DFT results

Sr2EuSbO6 (R-3)
functional: the Hubbard-I limit (on PBEsol, with multiplets scaled to measurement)
ΔCT (occupied bands → 4f states): 3.35 eV
lanthanide valence in the Hubbard-I approximation: 3

Ba₂YbSbO₆ (Fm-3m, No. 225)
functional: the Hubbard-I limit (on PBEsol, with multiplets scaled to measurement)
ΔCT (occupied bands → 4f states): 3.8 eV
lanthanide valence in the Hubbard-I approximation: 3

LaEuO₂Se (Cmcm, No. 63)
functional: the Hubbard-I limit (on PBEsol, with multiplets scaled to measurement)
ΔCT (occupied bands → 4f states): 2.3 eV
lanthanide valence in the Hubbard-I approximation: 3

Ba2EuBiO6 (R-3)
functional: the Hubbard-I limit (on PBEsol, with multiplets scaled to measurement)
ΔCT (occupied bands → 4f states): 3.3 eV
lanthanide valence in the Hubbard-I approximation: 3

Eu₂O₂S (P-3m1, No. 164)
functional: the Hubbard-I limit (on PBEsol, with multiplets scaled to measurement)
ΔCT (occupied bands → 4f states): 2.9 eV
lanthanide valence in the Hubbard-I approximation: 3